crystal & symmetry & system & experiment & theory & remark & result \\
\hline
Al$_{3}$CuPt$_{2}$ & P$\bar{4}$m2 & Al-site Ge (GeAl) (next to 4 Pt), 1 of 12 replaced & - & PET-MAD-S 1.6 (machine-learned potential) & - & substitution energy E$_{sub}$ 0.73 eV \\
GaZnScO$_{4}$ & R3m & neutral Zn vacancy (VZn), 28 atoms/cell & - & GGA-PBEsol & - & total magnetic moment per cell 2 μB; highest spin moment of any atom 0.396 μB \\
AlCuIrZr & F$\bar{4}$3m & (110) slab, t$_{film}$ = 6.6 Å & - & MS1 & - & electron work function 3.94 eV \\
Pd$_{12}$NbSc$_{3}$ & P4/mmm & neutral Sc antisite on the Pd site (ScPd) (site 1 of 5), 32 atoms per supercell, pure elements as reference & - & r2SCAN+D3(BJ)-ATM & - & formation enthalpy 1.10 eV \\
MgCdSe2 & P-4m2 & - & - & vdW-DF3-opt1 & doubtful: it includes the strain energy of another functional's geometry & excess enthalpy over a mechanical mixture of F$\bar{4}$3m CdSe and F$\bar{4}$3m MgSe 1.118 meV per atom \\
SnPb$_{3}$Se$_{2}$Te$_{2}$ & P4mm & - & - & HSE06 & - & calculated largest energy gap near the Fermi level 0.292 eV; calculated energy gap between occupied and unoccupied states 0.292 eV \\
NiAgCu3 & R3m & (11-20) surface, 6.5 Å film & - & GGA-PBEsol & - & surface energy γ 1.64 J/m² \\
lanthanum zinc titanate & P2$_{1}$/c & - & a = 5.581 Å (polycrystal, neutron powder diffraction, on the paper's own axes) & HSE06 & - & lattice constant a 5.550 Å; b 5.643 Å; c-axis lattice parameter 9.630 Å \\
PtNi & P2/m & - & - & PBEsol+DMFT & - & long-time d-shell moment in the paramagnet (maximum over sites) 0.426 μB; maximum short-time (τ = 0) d-shell moment 1.067 μB; quasiparticle mass renormalisation 1.771 \\
HfCu$_{2}$BaSe$_{4}$ & I222 & (100) slab, t$_{film}$ = 12.6 Å & - & LDA & doubtful: it includes the strain energy of another functional's geometry & surface energy γ 0.47 J/m² \\
ordered Sn$_{0.75}$Ge$_{0.25}$SSe & P222 & - & - & rVV10 & - & atomic volume 30.2 Å3/atom \\
Pd$_{2}$ZrSi$_{2}$ & I4/mmm & Si-site As (AsSi), 1 of 10 replaced & - & r2SCAN+rVV10 & - & density of states within about 0.4 eV of the Fermi energy 0.459 states/eV per atom \\
Mo$_{2}$TaTi & P4mm & (110) slab, t$_{film}$ = 8.9 Å & - & GGA-PBEsol & - & density of states within about 0.2 eV of the Fermi energy 1.032 states/eV per atom \\
AlIn$_{2}$PSb$_{2}$ & I$\bar{4}$m2 & (100) slab, t$_{film}$ = 8.8 Å & - & vdW-DF3-opt2 & doubtful: it includes the strain energy of another functional's geometry & surface energy γ 0.59 J/m² \\
In$_{2}$CuNi$_{2}$ & P$\bar{3}$m1 & (10$\bar{1}$0) slab, t$_{film}$ = 10.7 Å & - & GGA-PBEsol & - & surface energy γ 1.67 J/m² \\
InZn$_{3}$Co$_{4}$Ir$_{4}$Hf$_{4}$ & P$\bar{4}$3m & - & - & GGA-PBEsol & - & atomic volume 14.6 Å3/atom \\